First-principles data

DFT (PBEsol) gives a S atom occupying a N lattice site in WC-type niobium mononitride (doped with 5.56% sulfur) a near-Fermi-level density of states (DOS, window half-width ≈ 0.4 eV) of 0.114 states/eV per atom.

DFT (PBE) gives InTaO4 (indium tantalate) (space group No. 36) (remark: doubtful: it includes the strain energy of another functional's geometry) an enthalpy of formation of -2.24 eV/atom.

PBE+D3(BJ) predicts that Sb2Se3 (antimony triselenide) (space group No. 62) has a lattice parameter along the a axis of 11.68 angstrom, a unit-cell parameter b of 3.987 angstrom, a unit cell dimension c of 11.32 angstrom, a D_calc of 6.052 g/cm3, an average nearest-neighbor distance of 2.691 angstrom and an avg. interlayer spacing of 5.839 angstrom. When it is measured, a = 11.68 Å (300 K, on the paper's own axes) and the density is 5.84 g/cm³ (orthorhombic).

SevenNet-l3i5 (machine-learned potential) gives the neutral As vacancy in zinc-blende gallium(III) arsenide (32-atom supercell, Ga-rich conditions) an E_form of 1.95 eV.

DFT (PBE) predicts that a neutral Al antisite on the Sc site in In2ScAlO4 (space group No. 164) (32 atoms/cell) has a theoretical energy gap between occupied and unoccupied states of 0.000 eV.

r2SCAN meta-GGA gives rock-salt HfN (space group Fm-3m) a mean atomic volume of 11.5 A^3/atom. In the lab, HfN (Fm-3m) shows a volume of 11.53 Å³/atom (diffraction).

HSE06@PBE gives the (110) Cs2SnBr2I4 surface (space group No. 44) (slab thickness = 20.6 Å) a theoretical Eg^dir of 1.400 eV. Experiment gives Cs2SnBr2I4 (alloy, Fm-3m) an optical gap of 1.4 eV (film, UV-vis-NIR absorption edge).

DFT (PBE) gives TeSe3O12 (space group No. 2) a mean nearest-neighbour (NN) distance of selenium for a coordination number of 6 of 1.855 angstrom.

DFT (PBE) gives Hg2ZnCdTe4 (space group No. 121) an enthalpy of formation of -0.33 eV/atom.

r2SCAN meta-GGA predicts that W2B (ditungsten boride) (space group No. 140) (at a (001) biaxial strain of -2%) has a near-Fermi-level density of states (DOS, window half-width ≈ 0.4 eV) of 0.500 states/eV per atom.

DFT-LDA gives Pt substituting for Co (next to 6 Co, 1 Ge and 6 Si) in Co4GeSi3 (space group R3) (1 in 16) (remark: doubtful: it includes the strain energy of another functional's geometry) an energy of substitution of 0.66 eV.

rev-vdW-DF2 predicts that the neutral S vacancy (next to 3 Ta) in CrTaS4 (space group No. 187) (24 atoms/cell) has a near-Fermi-level density of states (DOS, window half-width ≈ 0.4 eV) of 0.453 states/eV per atom.

DFT (PBE) predicts that a neutral Zn-on-S antisite in Zn2SSe (space group P-4m2) (32-atom cell) has a maximum spin magnetic moment on a single atom of 0.233 μB.

DFT-LDA predicts that a Bi atom occupying a Sn lattice site in Sn2CSi (space group No. 115) (substitution level 1/16) has a near-Fermi-level density of states (DOS, window half-width ≈ 0.4 eV) of 0.130 states/eV per atom.

DFT (PBEsol) predicts that the neutral In vacancy in rh-indium(III) oxide (30 atoms/cell) has a total magnetization of the cell of 2.999 μB and a maximum spin magnetic moment on a single atom of 0.484 μB.

PBEsol+D3 predicts that CaCdF4 (space group No. 59) (remark: without LO-TO splitting) has a highest optical phonon frequency at Γ of 393 cm⁻¹.

PBE+D3(BJ) predicts that a 2D sheet of ordered W0.5Mo0.5Se2 (space group No. 59) (1-layer) has an average nearest-neighbor distance of 2.534 angstrom, a vertical distance between the top and bottom atoms of 3.364 angstrom, a lattice parameter along the a axis of 3.285 angstrom and a unit-cell parameter b of 5.692 angstrom.

PET-OMat-S (machine-learned potential) predicts that CoCuAl2 (space group No. 31) has a Hill-averaged shear modulus GH of 31.62 GPa and an isotropic Young's modulus in the Voigt–Reuss–Hill (VRH) scheme of 88.14 GPa.

DFT (PBEsol) predicts that ordered Hf0.5Ti0.5O2 (space group No. 31) has a mean atomic volume of 18.7 A^3/atom.

SevenNet-l3i5 (machine-learned potential) gives a 2D sheet of Ta3Se5S (remark: doubtful: the cell and its end members may not have kept one structure) a mixing energy relative to isostructural TaS2 and TaSe2 sheets of -1.933 meV per atom.

DFT (PBE) gives the (100) HfWO4 surface (space group No. 4) (slab thickness = 14.9 Å) an ionization energy of 4.42 eV.

PET-OMAD-S (machine-learned potential) gives the (100) YSc2InN4 surface (space group No. 139) (slab thickness = 4.6 Å) a γ_surf of 0.96 J/m^2.

DFT-LDA predicts that the (110) SrPd2BiP surface (space group No. 107) (slab thickness = 8.9 Å) has a theoretical energy gap of 0.00 eV.

PET-OMat-S (machine-learned potential) predicts that an As atom occupying a Si lattice site (site 3 of 3) in ordered Sn0.25Ge0.125Si0.625 (space group No. 35) (substitution level 1/20) has an energy of substitution of 0.02 eV.